When the (100) surface of Pr2O2Te (I4/mmm) is calculated with G₀W₀@r²SCAN, with the vacuum from r²SCAN (remark: 4f levels left out), the ionisation energy by G0W0 is 4.69 eV and the electron affinity by G0W0 is 1.62 eV. We ran DFT (r2SCAN) on ScNiB4 (#55) and found that its bulk modulus is 220 GPa. We ran DFT (r2SCAN) on the (010) surface of Li2Ca6Tl (#69) and found that its adsorption energy of whole NH3 in r2SCAN is -0.75 eV. When CuCdAlTe3 (#8) is calculated with r²SCAN+rVV10, the net moment is 0.0 μB per atom. We ran hybrid DFT (HSE06) on monoclinic Li2MnO3 and found that its calculated band gap is 4.1 eV. In the lab, it shows a band gap of 2.17 eV (powder, diffuse reflectance). When IrSbSe4 (#12) is calculated with hybrid DFT (HSE06), the calculated least direct gap is 1.11 eV and the calculated band gap with spin-orbit coupling is 0.95 eV. We ran DFT (r2SCAN) on Y2MoO5 (#62) and found that its shear modulus is 107 GPa and its Young's modulus is 272 GPa. We ran DFT (r2SCAN) on the (021) surface of Ca2Ni3Si5 (#72) (no spin) and found that its work function is 4.0 eV. We ran DFT (r2SCAN) on Y2TiN3 (#164) and found that its energy of formation is -1.8 eV per atom. We ran DFT (r2SCAN) on SrCu4Sn2 (I4/mcm) and found that its energy of formation is -0.2 eV per atom. When MnIr7 (#225) is calculated with DFT (r2SCAN), the energy of formation is -0.1 eV per atom. When orthorhombic BiCrO3 is calculated with r²SCAN+U, the shear modulus is 88 GPa and the Young's modulus is 228 GPa.